Computed values

Calculations on LaPdBi (F4̄3m, cubic) with the RPA on a second structure type (on r2SCAN's orbitals) yield a ΔE_RPA (PbFCl-type phase − this phase) of 111 meV per atom and an unsigned energy difference vs. the PbFCl-type structure (RPA) of 111 meV per atom.
With r2SCAN meta-GGA, we obtain for tetragonal bilayer strontium ruthenate a V/N of 13 Å³ per atom. Measurements on it find a volume of 12.96 Å³/atom (diffraction).